At the DFT (PBE) level, hexagonal C2SiZr in P6_3mc shows a hole mass (harmonic mean over directions) of 0.681 m_e. At the r2SCAN meta-GGA level, delta-tungsten mononitride in P-6m2 (+0.5% uniaxial strain parallel to [1-100]) shows a volume of 10 Å³/atom. In experiments on unstrained WN (P-6m2), the volume is 10.23 Å³/atom (diffraction). According to DFT (PBEsol), trigonal PbS6Zn5 in P3m1 (cell parameters taken from HgZn5S6) has a mean electron mass of 0.78 m_e. According to DFT (PBEsol), orthorhombic CoCu6Ni2Pt3 in Pmm2 has an energy of formation of 0.0 eV/atom.